DFT results

ZrAu intermetallic [P4/nmm]; r2SCAN (remark: without LO-TO splitting); highest zone-center phonon: 214 cm-1
Ag2TeI4 [I4/m], +1.6% (100) biaxial strain, out-of-plane dimension fixed; MACE-MPA-0 (machine-learned potential); energy relative to the unstrained cell: 1.164 meV/atom; mean in-plane stress, positive in tension: 0.271 GPa
Zn2OSe [P3m1], at 1 GPa; N12; volume: 16.6 Å³/atom
BiCuSeO [P4/nmm], +0.75% biaxial strain in the (001) plane; r²SCAN0 (remark: doubtful); calculated smallest direct gap: 2.196 eV
orthorhombic LaGaO3 [Pnma], applied [001]–[010] shear of +4.5%; rev-vdW-DF2; calculated smallest direct gap: 3.650 eV [experiment: unstrained LaGaO3 (Pnma): band gap 4.4 eV]
geikielite (MgTiO3) [R-3]; WC; calculated smallest direct gap: 3.570 eV [experiment: band gap 3.7 eV (geikielite)]
MgTiRu2 intermetallic [P4/mmm]; r2SCAN; resistivity times mean free path, ρλ (in the basal plane): 7.637 10⁻¹⁶ Ω m²; resistivity times mean free path, ρλ (along c): 5.979 10⁻¹⁶ Ω m²
Cd3Se2Te [I-4m2]; SCAN; formation energy: -0.62 eV/atom
HfRhPtMg intermetallic [I-4m2]; PET-OMat-S (machine-learned potential); elastic constant C44: 79.62 GPa; Poisson's ratio (Hill average): 0.332; longitudinal speed of sound in a polycrystal: 4.379 km/s; transverse speed of sound in a polycrystal: 2.196 km/s; elastic Debye temperature: 287.3 K
HfSeH2 [R3m]; PBEsol; formation energy: -0.84 eV/atom
NbRu2Al [Fm-3m], +1.6% uniaxial strain along [001]; PBEsol; density of states within about 0.2 eV of the Fermi level: 0.080 states/eV per atom; energy relative to the unstrained cell: 3.746 meV/atom; uniaxial stress, positive in tension: 5.203 GPa
Ag2HgGeTe4 [I-4]; r2SCAN; volume: 32.3 Å³/atom
MgCu2PbTe4 [I-42m]; optB88-vdW; density of states within about 0.2 eV of the Fermi level: 0.251 states/eV per atom
CaLaPt2Zn2 intermetallic [P-3m1]; HSE06; formation energy: -0.87 eV/atom
RuCo8 [I4/mmm]; HSE06 (remark: doubtful: the cell isn't fully relaxed); volume: 12.2 Å³/atom
Li2Pb2Se3 [C2/m]; TM (remark: doubtful: the cell isn't fully relaxed); formation energy: -0.83 eV/atom
Co2GeS4 [I-42m]; PBEsol; volume: 18.0 Å³/atom
Hf2Ta2CN3 [P4mm]; vdW-DF3-opt2; density of states within about 0.2 eV of the Fermi level: 0.324 states/eV per atom
TaAsO5 [P4/nmm], -2.4% uniaxial strain along [110]; HSE06; calculated band gap: 5.68 eV
Tl3PS3 [R3m]; PET-OMat-S (machine-learned potential); shear modulus (Hill average): 4.62 GPa; Young's modulus (Hill average): 12.48 GPa; elastic constant C11: 21.15 GPa; elastic constant C12: 9.79 GPa; elastic constant C13: 10.01 GPa; elastic constant C33: 23.77 GPa
AgCuSb [F-43m], -3% biaxial strain in the (001) plane; BEEF-vdW (remark: doubtful); energy relative to the unstrained cell: 7.719 meV/atom
Zn5SSe2Te2 [R3m]; M05; calculated smallest direct gap: 2.347 eV
VZn2Al intermetallic [P4/mmm], using the NbZn2Al cell parameters; PET-OMAD-S (machine-learned potential) (remark: without LO-TO splitting); highest zone-center phonon: 290 cm-1
copper mercury lead sulfide Cu2HgPbS4 [I-42m], at 3 GPa; PBEsol (remark: without LO-TO splitting); highest zone-center phonon: 311 cm-1
RbAuICl [Cm], using the KAuICl cell parameters; optPBE-vdW; calculated band gap: 2.78 eV
CdZn2SeTe2 [P2], +2.4% uniaxial deformation along [010], cell otherwise fixed; LDA; lowest optical phonon at the zone centre (negative if imaginary): 22.09 cm⁻¹
In4Br3Cl [Cm]; r2SCAN; longitudinal speed of sound in a polycrystal: 2.252 km/s; transverse speed of sound in a polycrystal: 1.235 km/s; elastic Debye temperature: 129.2 K
ZnTlAlSeS2Te [P1]; r2SCAN; hole mass (harmonic mean over directions): 0.329 m_e; highest zone-centre vibration of the computed cell: 424.8 cm⁻¹; energy of mixing from ZnTlAlSe3Te and ZnTlAlS3Te in the P1 structure: -1.055 meV/atom
Na2Al2S3Se [C2]; PBEsol (remark: without LO-TO splitting); highest zone-center phonon: 445 cm-1
gold oxide Au2O3 [Fdd2]; LDA; volume: 12.6 Å³/atom [experiment: volume 12.95 Å³/atom (diffraction)]
CaTiIr2 [P4/mmm]; LDA; volume: 16.3 Å³/atom
SrCaI4 [P2/m], +1% biaxial strain in the (100) plane; HSE06+D3 (remark: without LO-TO splitting); highest zone-center phonon: 185 cm-1